Crystal & Symmetry & Case & Theory & Result & measured \\
\hline
PY & F-43m & - & DFT (PBE) & transverse speed of sound in a polycrystal 1.629 km/s; elastic Debye temperature 175.1 K & - \\
GeO$_{4}$Zr & Cmmm & - & DFT (PBEsol) & transverse speed of sound in a polycrystal 4.395 km/s; elastic Debye temperature 654.1 K & - \\
LiSbSe2 & Cmme & - & PET-OMat-S (machine-learned potential) & transverse speed of sound in a polycrystal 2.229 km/s; elastic Debye temperature 257.9 K & - \\
Al2PAs & R3m & - & DFT (PBEsol) & transverse speed of sound in a polycrystal 3.724 km/s; elastic Debye temperature 442.8 K & - \\
WMoN2 & Pmm2 & - & DFT (PBEsol) & transverse speed of sound in a polycrystal 3.586 km/s; elastic Debye temperature 554.3 K & - \\
Cd$_{2}$HgMg$_{2}$Te$_{6}$Zn & P1 & - & PET-OMAD-S (machine-learned potential) & transverse speed of sound in a polycrystal 1.545 km/s; elastic Debye temperature 161.4 K & - \\
InN$_{5}$Sc$_{4}$ & C2/m & - & DFT (PBEsol) & transverse speed of sound in a polycrystal 5.159 km/s; elastic Debye temperature 754.4 K & - \\
Ge$_{2}$N$_{8}$Si$_{3}$Sn & Pm & - & DFT (PBEsol) & transverse speed of sound in a polycrystal 4.106 km/s; elastic Debye temperature 595.9 K & - \\
zinc blende GeSn & - & - & GFN1-xTB (tight binding) & transverse speed of sound in a polycrystal 1.996 km/s; elastic Debye temperature 219.1 K & - \\
AlGaTi$_{2}$ & Cmmm & - & DFT (PBE) & transverse speed of sound in a polycrystal 3.675 km/s; elastic Debye temperature 482.1 K & - \\
AlGa$_{2}$N$_{3}$ & Imm2 & - & DFT (PBEsol) & transverse speed of sound in a polycrystal 4.585 km/s; elastic Debye temperature 680.8 K & - \\
orthorhombic BaCl$_{2}$ & Pnma & - & PBE+D3(BJ) & transverse speed of sound in a polycrystal 1.772 km/s; elastic Debye temperature 192.6 K & - \\
GeO$_{8}$SiSn$_{2}$ & C2/m & - & SevenNet-l3i5 (machine-learned potential) & transverse speed of sound in a polycrystal 4.125 km/s; elastic Debye temperature 620.3 K & - \\
Si-III & - & - & DFT (LDA) & transverse speed of sound in a polycrystal 4.923 km/s; elastic Debye temperature 621.7 K & Debye temperature 517 K (polycrystal, calorimetric, low-temperature heat capacity); Si (Fd-3m): transverse speed of sound 5.4 km/s \\
SnTe & P63/mmc & started as NiAs type & DFT (r2SCAN) & transverse speed of sound in a polycrystal 1.826 km/s; elastic Debye temperature 188.9 K; mean Fermi velocity 5.670 10⁵ m/s & SnTe (Fm-3m): transverse speed of sound 1750 m/s (ultrasonic pulse echo); SnTe (phase not stated): Debye temperature 132 K (85 to 250 K, from 119Sn recoil-free fraction, Debye model, Mössbauer recoil-free fraction) \\
ScInSi2O7 & C2/c & - & SevenNet-0 (machine-learned potential) & transverse speed of sound in a polycrystal 3.888 km/s; elastic Debye temperature 564.1 K & - \\
GaTh & Cmcm & - & DFT (r2SCAN) & transverse speed of sound in a polycrystal 2.200 km/s; elastic Debye temperature 246.4 K & - \\
BrTa$_{2}$ & C2/m & - & DFT (PBEsol) & transverse speed of sound in a polycrystal 2.124 km/s; elastic Debye temperature 266.4 K & - \\
GaBP2 & R3m & - & PW91 & transverse speed of sound in a polycrystal 4.514 km/s; elastic Debye temperature 584.2 K & - \\
Sc & P6/mmm & - & DFT (PBE) & transverse speed of sound in a polycrystal 2.995 km/s; elastic Debye temperature 342.2 K & Sc (P63/mmc): transverse speed of sound 3.07 km/s, Debye temperature 360 K (low-temperature value) \\
NTi & - & - & DFT (PBE) & transverse speed of sound in a polycrystal 5.878 km/s; elastic Debye temperature 912.0 K & transverse speed of sound 5.72 km/s (Brillouin scattering), Debye temperature 636 K (B1, calorimetric, computed per mole of metal atoms only, low-temperature specific heat) \\
C$_{6}$Si$_{5}$Sn & R3 & - & GFN1-xTB (tight binding) & transverse speed of sound in a polycrystal 5.485 km/s; elastic Debye temperature 800.8 K & - \\
Ge$_{5}$Si$_{4}$Sn & I-4 & - & DFT (LDA) & transverse speed of sound in a polycrystal 3.535 km/s; elastic Debye temperature 416.9 K & - \\
AlAsIn$_{2}$N$_{2}$ & Imm2 & - & DFT (PBEsol) & transverse speed of sound in a polycrystal 2.852 km/s; elastic Debye temperature 368.3 K & - \\
InGa2N3 & Imm2 & at 1 GPa & DFT (PBEsol) & transverse speed of sound in a polycrystal 3.577 km/s; elastic Debye temperature 511.4 K & - \\
B2 MgY & Pm-3m & started as Pmma & DFT (r2SCAN) & transverse speed of sound in a polycrystal 2.858 km/s; elastic Debye temperature 311.5 K & - \\
MgTiO3 & C2/m & - & DFT (PBEsol) & transverse speed of sound in a polycrystal 4.205 km/s; elastic Debye temperature 641.3 K & MgTiO3 (R-3): Debye temperature 687 K (from elastic constants, from the density and sound velocities measured by Liebermann); MgTiO3 (ilmenite structure, R-3): transverse speed of sound 4.49 km/s (polycrystal) \\
B3 HfN & - & - & DFT (PBEsol) & transverse speed of sound in a polycrystal 2.804 km/s; elastic Debye temperature 384.4 K & HfN (B1, Fm-3m): Debye temperature 421 K (calorimetric, computed per mole of metal atoms only, low-temperature specific heat) \\
Ag2Te & Cmce & - & DFT (PBEsol) & transverse speed of sound in a polycrystal 1.165 km/s; elastic Debye temperature 139.1 K & Ag2Te (α, monoclinic, P21/c): Debye temperature 150 K (80 K) \\
AsMnNa & P4/nmm & - & DFT (PBEsol) & transverse speed of sound in a polycrystal 2.549 km/s; elastic Debye temperature 314.4 K & - \\
CuAu-I ordered As$_{2}$GaIn & - & - & DFT (PBEsol) & transverse speed of sound in a polycrystal 2.434 km/s; elastic Debye temperature 274.7 K & - \\
Al$_{2}$AsSb & P3m1 & - & DFT (PBEsol) & transverse speed of sound in a polycrystal 2.872 km/s; elastic Debye temperature 321.5 K & - \\